formula, symmetry, system, experimental value, method, volume [Å³ per atom]
Ga2 O3, R3m, -, "Ga2 O3 (C2/m): volume = 10.44 Å³/atom (273 K, diffraction)", GGA-PBE, 10.7
ordered Sn0.4Ge0.6Te, Cm, biaxially strained by +2.4% in the (001) plane, -, GGA-PBE, 30.5
Co1 Pt1 W2, Pmm2, -, -, r²SCAN, 14.2
ordered InP0.5As0.5, R3m, -, -, r²SCAN, 27.1
pyrite RuS2, Pa-3, at 6 GPa, RuS2 (Pa-3) at ambient pressure: volume = 14.72 Å³/atom (diffraction), r²SCAN, 14.4
Ge1 O6 Si1 Zr1, P2, -, -, PET-OMat-S (machine-learned potential), 18.6
AlB2-type YB2, P6/mmm, -, volume = 12.12 Å³/atom (diffraction), PET-OMat-S (machine-learned potential), 12.1
Al2 O5 Zr1, Cmcm, -, -, GGA-PBEsol, 11.1
Ge1 Mg2 O6 Si1, R3, -, -, MACE-MPA-0 (machine-learned potential), 9.6
Co3 Ni2 Si10, R-3m, -, -, GFN1-xTB (tight binding), 14.1
Mo2 Se1 Te7 W2, Pm, biaxially strained by +1% in the (001) plane, -, PBE+D3(BJ), 24.3
ordered TlCl0.5I0.5, Amm2, -3% [100] uniaxial strain, -, MACE-MPA-0 (machine-learned potential), 39.1